Computed values

## MgCdSeS in #25, -2.25% equibiaxial strain in (001), other strain components zero
HSE06 results
calculated E_g^dir: 1.973 eV
strain energy per atom: 11.91 meV/atom
average in-plane stress (tensile positive): -4.379 GPa

## HfTa2NbC4 in #25
r²SCAN-L results
calculated band gap E_g: 0.00 eV

## 3R-MoSe2 in #160
vdW-DF2 results
remark: without LO-TO splitting
ω_max(Γ): 302 1/cm
expt.: MoSe2 (2H, P63/mmc): highest zone-centre phonon 353 cm⁻¹ (few layers, film, 2 layers, 300 K, confocal Raman)

## CdAs2 in #98
r²SCANh results
calculated band gap E_g: 1.06 eV
expt.: band gap 1.0 eV (approximate value, crystalline)

## NaYRuH6 in F-43m, -1.6% biaxial strain in the (111) plane
r²SCAN results
cell volume per atom: 9.3 Å3/atom

## Hf2ZrPtS8 in C2/m
LDA results
calculated band gap E_g: 0.37 eV

## Ta2C in #58
PBEsol results
electron-phonon coupling strength λ: 0.221
electronic mean free path at T = 300 K: 10.96 nm

## Fe2Co3Si in #164
SevenNet-l3i5 (machine-learned potential) results
bulk modulus: 265 GPa

## AuCd2AlSe4 in #121
N12 results
minimum optical phonon frequency ω_min at the Γ point (imaginary modes negative): 14.81 1/cm

## TaPd5 in #65
LDA results
remark: doubtful: it includes the strain energy of another functional's geometry
E_form: -0.41 eV atom⁻¹

## HfAuCu4 in #216, biaxially strained by -1% in the (001) plane
PBEsol results
minimum optical phonon frequency ω_min at the Γ point (imaginary modes negative): 102.7 1/cm

## CsRbNa2S2 in P4mm
PBEsol results
orientationally averaged refractive index in the long-wavelength limit: 1.961
n_e − n_o: 0.007

## V4CrFe in P4/mmm
BEEF-vdW results
electronic DOS in a window of about ±0.2 eV centered on the Fermi energy: 0.722 states/eV per atom

## Sr3La4O9 in #155
MACE-MPA-0 (machine-learned potential) results
Hill shear modulus: 30.45 GPa
VRH-averaged elastic modulus E: 82.07 GPa
stiffness matrix element C11: 145.4 GPa
stiffness matrix element C12: 83.81 GPa
stiffness matrix element C13: 49.04 GPa
stiffness matrix element C33: 154.5 GPa

## Mg4AuIn in #97
r²SCAN results
E_form: -0.23 eV atom⁻¹

## YRuSi in #129
HSE06 results
cell volume per atom: 19.1 Å3/atom

## AuGeTe4 in #12, +2.4% equibiaxial strain in (010), other strain components zero
BEEF-vdW results
calculated band gap E_g: 0.00 eV

## AlGa3P3As in #6
r²SCAN results
polycrystalline transverse sound velocity: 3.638 km s⁻¹
Θ_D (elastic): 436.0 K

## ordered InAs0.8Sb0.2 in #44
PBEsol results
E_form: -0.16 eV atom⁻¹

## Sc2InAlN4 in #166, under uniaxial strain of +2% in the [0001] direction
PBEsol results
average strain perpendicular to the loading direction: -0.351 %

## BaSr2CaO4 in #65
HSE06 results
maximum zone-centre phonon frequency ω_max of the modelled cell: 440.7 1/cm
mixing energy relative to BaSr3O4 and BaCa3O4 in the Cmmm structure: -2.503 meV/atom

## Sn3GeS2Se6 in #156, under uniaxial strain of +2.4% in the [1-100] direction
optB88-vdW results
cell volume per atom: 25.8 Å3/atom

## NaScS2 in #164
PET-OMat-S+D3(BJ) (machine-learned potential) results
cell volume per atom: 19.7 Å3/atom

## InAl3P2Sb2 in #5
r²SCAN+SOC results
hole effective mass (harmonic mean over directions): 0.253 m₀

## BaBSe3 in #1
mBEEF results
electron band mass: 0.98 m₀

## CdHe2TiF6 in #225
PBEsol results
remark: doubtful
electron band mass: 7.82 m₀

## Hf2ZrRh in #123
SG4 results
E_form: -0.45 eV atom⁻¹

## RePt8 in #139
r²SCAN results
minimum optical phonon frequency ω_min at the Γ point (imaginary modes negative): 77.91 1/cm

## CoAgInSe3 in #8
revTPSS results
remark: not the ground state; doubtful: it includes the strain energy of another functional's geometry
E_form: -0.17 eV atom⁻¹

## Mg2Ga2PN in Imma
r²SCAN results
average nearest-neighbor distance for phosphorus atoms: 2.276 Å

## NbBSe in #166
HSE06+D3(BJ) results
remark: without LO-TO splitting
ω_max(Γ): 726 1/cm

## SrMo2Si2C in #123, +3.6% shear deformation between [100] and [001]
r²SCAN results
remark: without LO-TO splitting
ω_max(Γ): 540 1/cm